TiCu4 in I4/m, (100) surface, 8.7 Å film; PBEsol; density of states within about 0.2 eV of the Fermi energy: 0.639 states/eV per atom
Cd$_{3}$Hg$_{3}$SeTe$_{5}$ in P3m1; HSE06; computed widest band gap in the vicinity of the Fermi level: 0.303 eV; computed electronic gap between occupied and empty levels: 0.303 eV
Ge$_{6}$Mn$_{6}$Y(10$\bar{1}$1) surface in P6/mmm, slab thickness = 7.7 Å; r2SCAN; work function Φ: 4.4 eV
CaYZn$_{4}$(100) surface in Immm, slab thickness = 8.8 Å; EV93; work function Φ: 3.2 eV
GaMg$_{8}$ in I4/mmm; HSE06 (remark: doubtful: it includes the strain energy of another functional's geometry); formation enthalpy: 0.0 eV per atom
GaSbSn$_{2}$(110) surface in I$\bar{4}$2d, slab thickness = 6.7 Å; MS-B86bl; work function Φ: 4.3 eV
Cs4Au2Cu2TeSe2S in P1; PBEsol (remark: doubtful: it relaxed to a cell whose proportions differ from the given one's by over 8%); mean clamped-ion dielectric constant: 4.965; static refractive index n(0) averaged over directions: 2.228
B3Si in Imma; B1WC; computed widest band gap in the vicinity of the Fermi level: 2.296 eV; computed electronic gap between occupied and empty levels: 2.296 eV [experiment: band gap 2.0 eV (diffuse reflectance)]
AuBr$_{6}$K in P$\bar{1}$; HSE06; computed widest band gap in the vicinity of the Fermi level: 2.216 eV; computed electronic gap between occupied and empty levels: 2.216 eV
Al$_{5}$Ni in I4/mcm, point defect $\mathrm{V_{Ni}}^{0}$, supercell of 48 atoms; TM; density of states within about 0.4 eV of the Fermi energy: 0.313 states/eV per atom
Al$_{2}$O$_{9}$Sr$_{3}$Zr in P$\bar{3}$m1, point defect $\mathrm{V_{Al}}^{0}$, 45-atom supercell, referenced to the pure elements; MACE-MPA-0 (machine-learned potential); formation energy E$_{f}$: 11.9 eV
C$_{8}$Ge$_{3}$Si$_{3}$ in R3m, point defect $\mathrm{P_{Si}}$ (site 2 of 3), 8.33% P substitution; optB88-vdW; computed widest band gap in the vicinity of the Fermi level: 0.626 eV; computed electronic gap between occupied and empty levels: 0.000 eV